DFT results

Q: What does DFT (r2SCAN) give for Fe<sub>2</sub>NiPdTe<sub>8</sub> (iron nickel palladium telluride) (space group C2/m, No. 12)?
A: The electronic density of states near the Fermi level (within about 0.4 eV) is 0.505 states/eV per atom, the spin polarization near E<sub>F</sub> is -22.31 % and the maximum site-projected spin moment is 1.411 μ_B.

Q: What does hybrid DFT (HSE06) give for Ta<sub>2</sub>Pt<sub>2</sub>SiGe (space group Pm, No. 6)?
A: The average volume per atom is 16 A^3/atom.

Task: estimate the DFT (PBEsol) result for CdZn<sub>3</sub>Se<sub>3</sub>Te (space group R3m, No. 160).
Answer: electron band mass 0.07 mₑ

Q: What does hybrid DFT (HSE06) give for TiVB<sub>6</sub> (titanium vanadium boride) (space group Cm, No. 8)?
A: The compression modulus is 266 GPa.

Task: estimate the rVV10 result for C<sub>4</sub>H<sub>8</sub>N<sub>2</sub>S<sub>2</sub> (space group C2/c, No. 15).
Answer: average volume per atom 9 A^3/atom
When C4H8N2S2 (C2/c) is measured, the volume is 9.57 Å³/atom (273 K, diffraction).

Q: What does r2SCAN+D3(BJ) give for C<sub>20</sub>H<sub>16</sub>Br<sub>4</sub>FeS<sub>8</sub>Se<sub>8</sub> (space group P-1, No. 2) (ε<sub>biax</sub> = -1.6% in the (010) plane)?
A: The electronic density of states near the Fermi level (within about 0.4 eV) is 0.109 states/eV per atom, the spin polarization near E<sub>F</sub> is -37.73 %, the maximum site-projected spin moment is 3.798 μ_B, the total energy per atom referenced to zero strain is 0.592 meV/atom and the half-trace of the in-plane stress tensor (compression negative) is -0.370 GPa.

Q: What does MACE-MPA-0 (machine-learned potential) give for α-cadmium sulfate (space group Pmn2_1)?
A: The average volume per atom is 13 A^3/atom.
As measured, it has a volume of 12.12 Å³/atom (diffraction).

Q: What does DFT-LDA give for SrPdF6 (space group R-3)?
A: The average volume per atom is 14 A^3/atom.

Task: estimate the MACE-MPA-0 (machine-learned potential) result for RbBi2 (space group Fd-3m).
Answer: compression modulus 29 GPa

Task: estimate the hybrid DFT (HSE06) result for CrTe<sub>2</sub>F (space group R-3m, No. 166).
Answer: net magnetization 0.7 μ_B/atom

Q: What does DFT-LDA give for Ni<sub>4</sub>GeS<sub>4</sub>Se (space group R3m, No. 160)?
A: The electronic density of states near the Fermi level (within about 0.2 eV) is 0.658 states/eV per atom.

Task: estimate the DFT (PBEsol) result for CrTaF6 (space group I4/mmm).
Answer: average volume per atom 17 A^3/atom

Q: What does r2SCAN+D3(BJ) give for C<sub>3</sub>H<sub>6</sub>N<sub>10</sub>O<sub>3</sub> (space group P1, No. 1) (at 8 GPa) (remark: doubtful)?
A: The a is 3.743 Å and the maximum first-shell bond length around oxygen is 1.264 Å.
Experiment gives C3H6N10O3 (P1) a = 3.994, b = 6.999, c = 7.979 Å (single crystal, 296 K, single-crystal XRD, on the paper's own axes).

Q: What does DFT (r2SCAN) give for In7Te (space group Fm-3m) (+0.8% uniaxial strain along [111])?
A: The theoretical band-gap energy is 0.0 eV.

Q: What does DFT (r2SCAN) give for UPTe (space group I4/mmm) (remark: doubtful)?
A: The average volume per atom is 24 A^3/atom.
When it is measured, the volume is 23.85 Å³/atom (diffraction).

Q: What does MS-PBEl give for Sr<sub>6</sub>Pt<sub>2</sub>Au intermetallic (space group P-31m, No. 162) (ε<sub>biax</sub> = +2.4% in the (0001) plane)?
A: The theoretical band-gap energy is 0.0 eV.